Simulation summary

r²SCAN gives gold (Au) a shear modulus of 18 GPa and a Young's modulus of 52 GPa. In the lab, it shows a shear modulus of 27 GPa and a Young's modulus of 80 GPa (fcc, 293 K).